a Pourbaix diagram (r²SCAN, with tabulated energies of ions and oxides) gives K12 O6 W1 [#148] (pH: 7) a Pourbaix decomposition energy at pH 7 and 0 V of 1.43 eV/atom, a mole fraction of constituent elements other than O and H leached or evolved as gas at 0 V, pH 7 of 100 % and a volume ratio of oxygen-containing solid products to the parent phase at pH 7 and 0 V of 0.0.